| formula | symmetry | system | theory | remark | result | experimental value |
|---|---|---|---|---|---|---|
| NbPdGe | P-6m2 | - | r2SCAN | - | resistivity from phonons at 300 K (in the basal plane) 53.05 μΩ cm; resistivity from phonons at 300 K (along c) 45.33 μΩ cm; electron-phonon coupling constant λ 0.789; electrons' mean free path at 300 K 2.691 nm | - |
| tantalum vanadium carbide Ta2V2C3 | R3m, #160 | - | PBEsol | doubtful | resistivity from phonons at 300 K (in the basal plane) 80.16 μΩ cm; resistivity from phonons at 300 K (along c) 151.9 μΩ cm; electron-phonon coupling constant λ 0.616; electrons' mean free path at 300 K 3.505 nm | - |
| HfTi2 intermetallic | P-6m2, #187 | - | PBEsol | - | resistivity from phonons at 300 K (in the basal plane) 54.94 μΩ cm; electron-phonon coupling constant λ 0.656; electrons' mean free path at 300 K 2.599 nm | - |
| scandium aluminum nitride Sc3AlN | P6_3/mmc, #194 | - | PBEsol | doubtful | resistivity from phonons at 300 K (in the basal plane) 59.51 μΩ cm; resistivity from phonons at 300 K (along c) 41.87 μΩ cm; electron-phonon coupling constant λ 0.228; electrons' mean free path at 300 K 4.537 nm | Sc3AlN (Pm-3m): resistivity = 41.2 μΩ cm (single crystal, film, 295 K) |
| SrCa3Li2 | P4mm | - | r2SCAN | - | resistivity from phonons at 300 K (in the basal plane) 11.49 μΩ cm; resistivity from phonons at 300 K (along c) 11.80 μΩ cm; electron-phonon coupling constant λ 0.187; electrons' mean free path at 300 K 15.41 nm | - |
| ruthenium palladium nickel silicide RuPdNi2Si2 | P4mm, #99 | - | r2SCAN | - | resistivity from phonons at 300 K (in the basal plane) 55.40 μΩ cm; resistivity from phonons at 300 K (along c) 33.92 μΩ cm; electron-phonon coupling constant λ 0.178; electrons' mean free path at 300 K 6.661 nm | - |
| PdNiCuAl intermetallic | I-4m2, #119 | - | r2SCAN | - | resistivity from phonons at 300 K (in the basal plane) 5.772 μΩ cm; resistivity from phonons at 300 K (along c) 2.845 μΩ cm; electron-phonon coupling constant λ 0.154; electrons' mean free path at 300 K 25.87 nm | - |
| hafnium nitride Hf3N2 | R3m, #160 | - | PBEsol | - | resistivity from phonons at 300 K (in the basal plane) 95.48 μΩ cm; resistivity from phonons at 300 K (along c) 78.97 μΩ cm; electron-phonon coupling constant λ 0.802; electrons' mean free path at 300 K 2.742 nm | - |
| HfTa2W3 intermetallic | P-3m1, #164 | fixed TiTa2W3 cell | r2SCAN | - | resistivity from phonons at 300 K (in the basal plane) 15.02 μΩ cm; resistivity from phonons at 300 K (along c) 18.74 μΩ cm; electron-phonon coupling constant λ 0.626; electrons' mean free path at 300 K 5.254 nm | - |
| Ru2InSn intermetallic | P4/mmm, #123 | - | r2SCAN | - | resistivity from phonons at 300 K (in the basal plane) 6.224 μΩ cm; resistivity from phonons at 300 K (along c) 5.763 μΩ cm; electron-phonon coupling constant λ 0.185; electrons' mean free path at 300 K 21.90 nm | - |
| NiAu3 intermetallic | P4/mmm, #123 | - | PBEsol | - | resistivity from phonons at 300 K (in the basal plane) 3.209 μΩ cm; resistivity from phonons at 300 K (along c) 3.150 μΩ cm; electron-phonon coupling constant λ 0.101; electrons' mean free path at 300 K 32.41 nm | - |
| fluorite-type CoSi2 | Fm-3m | -1% biaxial strain in the (001) plane | r2SCAN | - | resistivity from phonons at 300 K (in the basal plane) 8.995 μΩ cm; resistivity from phonons at 300 K (along c) 8.540 μΩ cm; electron-phonon coupling constant λ 0.387; electrons' mean free path at 300 K 11.19 nm | unstrained CoSi2 (Fm-3m): resistivity = 15 μΩ cm (single crystal, 298 K, high residual resistivity from defects) |